- Sr2ZrTiO6 (I4/m), +0.75% biaxial strain in the (001) plane: DFT (PBE) average volume per atom 13.3 Å3/atom
- SbVSe4, freestanding sheet: PBE+rVV10L (remark: not the ground state) electronic density of states near the Fermi level (within about 0.2 eV) 0.651 states/eV per atom, spin polarization P close to the Fermi level 34.55 %, largest local spin magnetic moment μ_spin 1.145 Bohr magnetons
- CsNbF6 (R-3), -1.5% uniaxial strain along [0001]: HSE06@PBE theoretical VBM–CBM gap 8.24 eV
- WSSe, freestanding sheet, -2% biaxial strain in its plane: DFT (PBE) strain energy 13.18 meV atom⁻¹, average in-plane stress σ2D (+ tensile, − compressive) -3.462 N/m
- zinc-blende CdTe (F-43m), +1.2% uniaxial strain along [111]: r2SCAN meta-GGA average volume per atom 35.4 Å3/atom [experiment: unstrained CdTe (F-43m): volume 34.01 Å³/atom (diffraction)]
- AlGaN2 (#156): TASK me* 0.25 m_0
- Nb3Mo3PtAl (Pmm2), -2.25% biaxial strain in the (100) plane: DFT (PBEsol) average volume per atom 15.4 Å3/atom
- PbMgSSe (#25): r2SCAN meta-GGA heat of formation -0.94 eV/atom
- MnH2O2 (#164), on the lattice of MgH2O2: DFT-LDA (remark: doubtful) reciprocal of the direction-averaged inverse hole effective mass 1.505 m_0
- GaAlAsSb (#156), -0.5% uniaxial strain along [1-100]: DFT (PBE) average volume per atom 26.7 Å3/atom
- rock-salt CsBr (Fm-3m): PBE+D3(BJ) εs 5.6 [experiment: CsBr (Pm-3m): static permittivity 6.51 (298 K, at 1 MHz)]
- vacancy-ordered double perovskite Rb2SnBr6 (#225), +0.5% biaxial strain in the (110) plane: DFT (PBE) ρ_calc 3.814 g/cm³, average nearest-neighbor distance ⟨dNN⟩ 2.924 Å, shortest Br nearest-neighbour distance 2.651 Å, longest Br–neighbour distance in the first coordination sphere 2.653 Å, out-of-plane strain ε⊥ for the (110) orientation -0.346 %
- HfPtSe4 (P2/m), +2.4% biaxial strain in the (100) plane: SevenNet-0+D3(BJ) (machine-learned potential) strain energy 6.250 meV atom⁻¹, average in-plane stress (σxx + σyy)/2 (tensile > 0) 1.899 GPa
- Co2NiCu2Al5 (#99), -1.5% biaxial strain in the (001) plane: DFT (PBEsol) total magnetic moment per atom 0.01 μB per atom
- TaSi (#194): optB88-vdW electronic density of states near the Fermi level (within about 0.2 eV) 0.856 states/eV per atom
- ScHfCu2 (#123): DFT (PBEsol) lowest q = 0 optical phonon frequency ν_opt (minus sign if imaginary) 108.4 cm⁻¹
- BaPbN2C2S2Cl2 (#6), -2.4% uniaxial strain along [010]: DFT (PBEsol) strain energy 1.033 meV atom⁻¹, uniaxial stress (+ tensile, − compressive) -0.615 GPa
- TaVWC2 (R3m): PET-OMAD-S (machine-learned potential) (remark: without LO-TO splitting) highest optical phonon frequency at Γ 703 cm⁻¹
- YGe2SbTe5 (#156), P3m1 order with 20% unlike pairs: rVV10 theoretical VBM–CBM gap 0.49 eV
- MnS (Cmc21): DFT (PBE) (remark: doubtful: it includes the strain energy of another functional's geometry) heat of formation -0.60 eV/atom [experiment: MnS (cubic): formation enthalpy -1.11 eV/atom (298 K)]
- SrPbTi2O6 (#25), -1.5% biaxial strain in the (010) plane: DFT (PBE) (remark: doubtful) reciprocal of the direction-averaged inverse hole effective mass 0.835 m_0
- LiBr (#225), on the lattice of LiCl: DFT (PBE) reciprocal of the direction-averaged inverse hole effective mass 0.825 m_0
- HfSnSi2O8 (#119): SevenNet-l3i5 (machine-learned potential) elastic tensor component C44 84.10 GPa
- Cr2FeRuN (P4/mmm): DFT (PBEsol) elastic tensor component C33 617.6 GPa, elastic tensor component C44 152.9 GPa